{"formula": "ThK2F6", "sg": "I4/mmm, #139", "xc": "PBE0", "net magnetization [μB/atom]": 0.00}
{"formula": "HfMgAg2O4", "sg": "C2/c, #15", "xc": "DFT (PBE)", "calculated density [g/cc]": 7.18, "signed distance to the hull of all other phases (positive above) [meV atom⁻¹]": -4, "crystal binding energy relative to isolated atoms [eV atom⁻¹]": 5.19}
{"formula": "BeNi4B", "sg": "P4/mcc, #124", "xc": "r2SCAN meta-GGA", "modulus of rigidity (G) [GPa]": 102, "Young's modulus (Y) [GPa]": 266}
{"formula": "K2GeAs2", "sg": "Ibam, #72", "xc": "DFT (PBE)", "net magnetization [μB/atom]": 0.00}
{"formula": "MnCdO2", "sg": "I-42d, #122", "case": "start: HSE06", "xc": "spin-polarised G₀W₀@HSE06", "E(lowest unoccupied d) − E_CBM (G₀W₀/HSE06) [eV]": 5.52}
{"formula": "lithium orthoniobate (Li3NbO4)", "sg": "P63/mmc, #194", "xc": "r2SCAN meta-GGA", "average volume per atom [Å3/atom]": 10.4, "expt.": "Li3NbO4 (C2/m): volume 9.48 Å³/atom (300 K, diffraction)"}
{"formula": "SnNi4Y", "sg": "F-43m, #216", "case": "double counting: following, kelvin: 600", "xc": "PBEsol+DMFT at 600 K, paramagnetic", "Eg (DMFT, paramagnetic) [eV]": 0.0, "effective mass enhancement from dynamical mean-field theory": 1.2, "DMFT Sommerfeld coefficient per mole of formula units [mJ/(mol K²)]": 12.6, "maximum persistent local moment μ_loc (one Cartesian component, paramagnetic DMFT) [μB]": 0.1, "largest equal-time local moment ⟨m_z²⟩^(1/2) from dynamical mean-field theory (DMFT) [μB]": 0.90}
{"formula": "FeHgRbF6", "sg": "F-43m, #216", "case": "transition: Néel", "xc": "r2SCAN+U fit to orders, Monte Carlo", "Néel point from a spin-model fit to magnetic orders [K]": 20}
{"formula": "rubidium β-gallate (Ga11RbO17)", "xc": "r2SCAN meta-GGA", "net magnetization [μB/atom]": 0.00}
{"formula": "Na2NbSbO6", "sg": "R3", "xc": "r2SCAN meta-GGA", "net magnetization [μB/atom]": 0.00}
{"formula": "Mn2NaF6", "sg": "P-31c, #163", "xc": "DFT (PBE)", "largest atomic magnetic moment [μB]": 3.82, "spontaneous magnetization [T]": 0.92, "magnitude of the spin polarization at the Fermi level [%]": 100, "energy change from FM to the most stable non-FM ordering [meV per magnetic atom]": 26}
{"formula": "Pt2RhTi3Ge3", "sg": "Imm2, #44", "xc": "r2SCAN meta-GGA", "net magnetization [μB/atom]": 0.00}
{"formula": "LiBO2", "sg": "P21/c", "xc": "DD-r2SCANH", "bandgap difference (lowest direct − fundamental, DD-r2SCANH) [eV]": 0.00}
{"formula": "Mg2NbN3", "sg": "Cmc21", "xc": "HSE06 hybrid DFT", "theoretical minimum direct energy gap [eV]": 4.32, "calculated density [g/cc]": 3.90}
{"formula": "Ni3Lu2Si", "sg": "P63/mmc, #194", "xc": "DFT (PBE)", "formation energy [eV atom⁻¹]": -0.66}
{"formula": "In7Pt2Sm", "sg": "I4/mmm, #139", "xc": "r2SCAN meta-GGA", "formation energy [eV atom⁻¹]": -0.61}